Simulation summary

Within HSE06, nickel substituting for silver (NiAg) in AgAlO₂ [P6₃/mmc] (on 1 of 8 sublattice sites) is found to have a theoretical widest gap in the density of states around EF of 1.489 eV, a theoretical energy separation between the highest filled and lowest empty states of 1.489 eV, a net spin magnetisation per cell of 1 μ_B and a largest atomic spin magnetic moment of 0.771 μ_B. Experimentally, undoped AgAlO2 (Pna21) has a band gap of 2.95 eV (powder).

A neutral scandium-site vacancy (VSc) (site 2 of 2) in MgSc₂HfN₄ [P2/m] (pure-element reservoirs, 32-atom supercell) was studied in PBEsol, where its E_form equals 9.72 eV.

Within r2SCAN+SOC, a neutral La interstitial in La3ScPd12 [P4/mmm] (32-atom cell, from the pure elements) (remark: doubtful: it includes the strain energy of another functional's geometry) is found to have an E_form of 5.34 eV.

Neutral interstitial tellurium (Teᵢ) in Cd₆ZnSe₃Te₄ [P1] (pure-element reservoirs, 28-atom supercell) was studied in optB88-vdW (remark: doubtful: it includes the strain energy of another functional's geometry), where its E_form equals 2.19 eV.

Mn5Si3-type Zr₅Si₃ was studied in r2SCAN+SOC, where its DOS within ~0.4 eV of EF equals 0.484 states/eV per atom.

Within r2SCAN, Nb2SC MAX phase [P63/mmc] is found to have a DOS within ~0.2 eV of EF of 0.424 states/eV per atom.

Within SevenNet-0 (machine-learned potential), Pt2NiSi4 [R-3m] is found to have a cell volume per atom of 15.0 Å^3/atom.

A neutral nitrogen-site vacancy (VN) in Sr₄Au₂N [I4/mmm] (pure-element reservoirs, 35-atom supercell) was studied in PBEsol, where its E_form equals 1.09 eV.

Pt substituting for Cu (next to 2 Cu and 4 Zn) in Ba2Cu4Zn5 [C2/m] (12.5% Pt) was studied in HSE06, where its DOS within ~0.4 eV of EF equals 0.393 states/eV per atom.

Within r2SCAN, the (110) facet of half-Heusler ScPtSn (d_slab = 4.5 Å) is found to have a DOS within ~0.2 eV of EF of 1.145 states/eV per atom.

Within HSE06, the (112̄0) facet of SrMg₂F₆ [P3̄1m] (d_slab = 10.5 Å) is found to have a theoretical Eg of 8.19 eV.

Bromine substituting for selenium (BrSe) in CdZn₇S₇Se [P3m1] (on 1 of 4 sublattice sites) was studied in r2SCAN (remark: doubtful: the moment doesn't fit the electron count, so bands are partly filled on this k-mesh), where its net spin magnetisation per cell equals 0.778 μ_B and its largest atomic spin magnetic moment equals 0.065 μ_B.

A neutral magnesium-site vacancy (VMg) in MgCd₂ZnSe₄ [P4̄2m] (periodic cell with 32 atoms) was studied in PBEsol (remark: doubtful: the moment doesn't fit the electron count, so bands are partly filled on this k-mesh), where its theoretical widest gap in the density of states around EF equals 1.038 eV and its theoretical energy separation between the highest filled and lowest empty states equals 0.000 eV.

Within PBEsol, the (11-20) surface of Hf4C2AsTe [P-6m2] (3.4 Å film) is found to have an electron work function of 4.19 eV.

Within PBEsol, Rb2ScAlF4Cl4 [I4/mmm] is found to have a cell volume per atom of 20.8 Å^3/atom.

The (001) facet of Sr₂Ga₃ [Cmcm] (d_slab = 10.8 Å) was studied in r2SCAN+D3(BJ), where its γ_surf equals 1.03 J/m².

The (110) facet of TiTa₂ [I4/mmm] (d_slab = 11.6 Å) was studied in EAM (force field), where its γ_surf equals 1.78 J/m².

A slab cut parallel to the (110) plane of Ti₃W₂Zn (about 9 Å thick, with zirconium in place of the outermost titanium) was studied in HSEsol, where its electron work function equals 4.36 eV.

Ru8CoRhNi6 [Cm] was studied in PET-OMat-S (machine-learned potential), where its cell volume per atom equals 12.6 Å^3/atom.

Ti₃Ta₂Ru₄Co [P4mm] was studied in OFR2, where its DOS within ~0.4 eV of EF equals 0.897 states/eV per atom.

Ti₂As [I4/mmm] was studied in BEEF-vdW, where its cell volume per atom equals 16.1 Å^3/atom.

Palladium substituting for copper (PdCu) in RbCuTe₃ [C2/c] (on 1 of 6 sublattice sites) was studied in PBEsol, where its DOS within ~0.4 eV of EF equals 0.401 states/eV per atom.

The (110) facet of CrIrGa₂ [Fm3̄m] (d_slab = 4.3 Å) was studied in PBEsol+DMFT, where its theoretical Eg equals 0.00 eV.

Gadolinium substituting for barium (GdBa) in NiAs-type BaO [P6₃/mmc] (on 1 of 18 sublattice sites) was studied in HSE06+SOC (remark: doubtful: the k-mesh, or the interpolation on it, may be too coarse), where its theoretical widest gap in the density of states around EF equals 3.646 eV. In the lab, undoped BaO (rocksalt, Fm-3m) shows a band gap of 4.0 eV.